Compound	Space group	System	observed	Method	Remark	Result
CdGa4P4Se	R3m	+1.8% shear strain between [1-100] and [11-20]	-	r2SCAN+D3(BJ)-ATM	-	calculated band gap 1.64 eV
hcp Rh	P6₃/mmc, #194	pressure: 8 GPa	Rh (Fm-3m): product of resistivity and mean free path = 4.5 10⁻¹⁶ Ω m² (film, by Fuchs' model, Fuchs-Sondheimer fit of resistivity against thickness); Rh (Fm-3m) at ambient pressure: plasma energy = 5.19 eV (from infrared Drude fit, optical)	DFT-LDA	-	density of states within about 0.2 eV of the Fermi level 1.499 states/eV per atom; Drude plasma energy (mean over directions) 8.889 eV; Drude plasma energy (in the basal plane) 8.323 eV; Drude plasma energy (along c) 9.924 eV; resistivity times mean free path, ρλ (mean over directions) 3.545 10⁻¹⁶ Ω m²; resistivity times mean free path, ρλ (in the basal plane) 4.369 10⁻¹⁶ Ω m²
Cu₂SnS₃	Imm2, #44	-	Cu2SnS3 (Cc): formation enthalpy = -263.8 kJ/mol, or -0.4557 eV/atom (powder, measured enthalpy of 2CuS + SnS reaction)	SG4	-	formation energy -0.32 eV/atom
BaSrAuP	F-43m	-	-	PET-MAD-S 1.6 (machine-learned potential)	-	volume 28.5 Å³/atom
LaNiON	Pmmm, #47	-	-	HSE06 hybrid DFT	-	volume 12.9 Å³/atom
Mg₂La₃In	P4/mmm, #123	-	-	r2SCAN+rVV10	doubtful: the average over energy may be far from the value at the Fermi level itself, and can even change the other way	density of states within about 0.2 eV of the Fermi level 1.138 states/eV per atom
Rb3KS2	P-4m2	-	-	rSCAN	-	hole mass (harmonic mean over directions) 2.724 m_e
Sr₂CN₂ClBr	Cm, #8	-	-	DD-r2SCANH	-	calculated smallest direct gap 7.316 eV